Computed values

Crystal & Space group & System & Method & Remark & Result & measured \\
\hline
ordered Sc$_{0.5}$Al$_{0.5}$N & R-3m & +2.25% shear deformation between [1-100] and [11-20] & r²SCAN & - & average nearest-neighbor distance 2.098 angstrom; minimum first-shell distance around Al 2.065 angstrom; longest Al–X distance (X = first-shell neighbor) 2.108 angstrom & - \\
CsNaZnO$_{2}$ & C2/c & - & r²SCAN+D3(BJ)-ATM & - & one-third of the trace of the high-frequency dielectric tensor 3.496; static refractive index n(0) averaged over directions 1.870 & - \\
ScSI & R-3m & - & optB88-vdW & - & incompressibility 32 GPa & - \\
BiSI & C2/m & - & MACE-MPA-0+D3(BJ) (machine-learned potential) & without LO-TO splitting & highest optical phonon frequency at Γ 276 1/cm & BiSI (Pnma): highest zone-centre phonon = 284 cm⁻¹ (film, Raman) \\
ordered Ba$_{1.5}$Ca$_{1.5}$SrTa$_{2}$O$_{9}$ & P-6 & - & SG4 & - & effective mass of electrons 1.54 m_0 & - \\
Ru$_{3}$Zn & P-6m2 & - & r²SCAN & - & mean atomic volume 13.6 Å³/atom & - \\
ordered SrGa$_{1.5}$Al$_{2.5}$ & P-4m2 & - & HISS & - & theoretical VBM–CBM gap 0.00 eV & - \\
Nb$_{6}$Cr & C2/m & - & PBEsol & - & mean atomic volume 16.6 Å³/atom & - \\
CoAg$_{3}$Zn$_{4}$ & P4/mmm & - & SevenNet-l3i5 (machine-learned potential) & - & ΔH$_{f}$ -0.07 eV per atom & - \\
Sr$_{2}$LuWO$_{6}$ & C2/m & +6.75% shear deformation between [100] and [010] & r²SCAN & - & average nearest-neighbor distance 2.102 angstrom; minimum first-shell distance around Lu 2.164 angstrom; longest Lu–X distance (X = first-shell neighbor) 2.205 angstrom & - \\
Ta3AlC2 & P63/mmc & - & r²SCAN & - & a 3.087 angstrom; unit-cell parameter c 19.20 angstrom; crystal density 12.45 g/cm^3; average nearest-neighbor distance 2.301 angstrom; minimum first-shell distance around Ta 2.187 angstrom; longest Ta–X distance (X = first-shell neighbor) 2.212 angstrom & a = 3.09, c = 19.15 Å (MAX phase), density = 12.2 g/cm³ (theoretical density from lattice parameters) \\
Zr$_{2}$RuSi$_{2}$ & P4/mbm & - & mBEEF & - & density of states within about 0.2 eV of the Fermi energy 0.329 states/eV per atom & - \\
La$_{3}$ScS$_{4}$ & Cmmm & - & r²SCAN & - & ΔH$_{f}$ -2.32 eV per atom & - \\
4H-SiC & P63mc & +1% biaxial strain in the (10-10) plane & HSE03 & - & theoretical VBM–CBM gap 2.79 eV & unstrained SiC (4H, P63mc): band gap = 3.2 eV (300 K) \\
Rh$_{3}$Zn$_{2}$Sb & P-3m1 & uniaxial [11-20] strain of +3%, laterally clamped & PBEsol & - & frequency of the lowest Γ-point optical mode (negative values denote imaginary frequencies) 91.79 1/cm & - \\
Y$_{6}$CoO$_{12}$ & R-3 & - & SevenNet-l3i5 (machine-learned potential) & - & elastic stiffness c11 151.3 GPa; elastic stiffness c12 165.8 GPa; elastic stiffness c13 97.55 GPa; elastic stiffness c33 196.1 GPa; elastic stiffness c44 33.41 GPa & - \\
BaCu$_{2}$Se$_{2}$ & P-3m1 & - & GW (G₀W₀@HSE06) & - & theoretical E$_{g}$ (direct) 1.514 eV & BaCu2Se2 (Pnma): band gap = 1.63 eV (diffuse reflectance) \\
NbMo$_{3}$ & Immm & under 8 GPa pressure & BLYP & - & mean atomic volume 16.4 Å³/atom & - \\
AgAlS2 & P42/m & - & PBEsol+D3(BJ) & doubtful: it relaxed to a cell whose proportions differ from the given one's by over 8% & theoretical E$_{g}$ (direct) 3.247 eV & AgAlS2 (I-42d): band gap = 3.13 eV (single crystal, room-temperature gap) \\
BaMn$_{2}$Sn$_{2}$ & I4/mmm & - & optB86b-vdW & - & net magnetization 0.00 Bohr magnetons per atom & - \\
GaAl$_{2}$As$_{3}$ & Cmc2$_{1}$ & - & r²SCAN & without LO-TO splitting & highest optical phonon frequency at Γ 374 1/cm & - \\
Ruddlesden-Popper K$_{3}$Zn$_{2}$F$_{7}$ & - & (100) in-plane biaxial strain of +0.8% & r²SCAN & - & mean atomic volume 14.6 Å³/atom & unstrained K3Zn2F7 (I4/mmm): volume = 14.54 Å³/atom (diffraction) \\
SiCl$_{3}$ & R-3 & under 2 GPa pressure & LAK & - & theoretical E$_{g}$ (direct) 5.892 eV & - \\
K$_{2}$CaCdBi$_{2}$ & P-4m2 & - & r²SCAN+rVV10 & - & effective mass of electrons 0.07 m_0 & - \\
Y2CuGa & Fm-3m & - & MS-PBEl & - & density of states within about 0.2 eV of the Fermi energy 0.668 states/eV per atom; mean Fermi velocity ⟨v$_{F}$⟩ 3.048 10⁵ m/s & - \\
Au$_{3}$SbSe$_{4}$ & I-42m & - & MS-PBEl & - & mean atomic volume 26.8 Å³/atom & - \\
LuWF$_{6}$ & Fm-3m & - & HSE06 & - & density of states within about 0.2 eV of the Fermi energy 1.588 states/eV per atom & - \\
ordered ZrCuGa$_{0.5}$Al$_{0.5}$ & P-6m2 & - & PBEsol & - & ρλ figure of merit for basal-plane transport 14.34 10⁻¹⁶ Ω m²; ρλ along the c-axis 8.897 10⁻¹⁶ Ω m²; polycrystalline Poisson's ratio ν (Hill average) 0.273; polycrystalline P-wave velocity 5.670 km s⁻¹; aggregate shear-wave velocity V$_{S}$ 3.169 km s⁻¹; Debye temperature from elastic constants 414.4 K & - \\
rock-salt ScS & Fm-3m & uniaxial [110] strain of +3.6%, laterally clamped & HSE06 & - & theoretical VBM–CBM gap 0.00 eV & unstrained ScS (Fm-3m): band gap = 0 eV (metallic, no gap) \\
Re$_{2}$GaC & R3m & - & r²SCAN & doubtful; without LO-TO splitting & highest optical phonon frequency at Γ 673 1/cm & - \\
BaSe$_{3}$ & P-42$_{1}$m & [100] axis strained uniaxially by +1.2% & HSE06 & - & theoretical E$_{g}$ (direct) 1.953 eV & unstrained BaSe3 (P-421m): smallest direct gap = 1.7 eV (powder, optical absorption edge) \\
Ba$_{3}$PdAs$_{4}$ & Immm & - & PET-OMAD-S (machine-learned potential) & without LO-TO splitting & highest optical phonon frequency at Γ 232 1/cm & - \\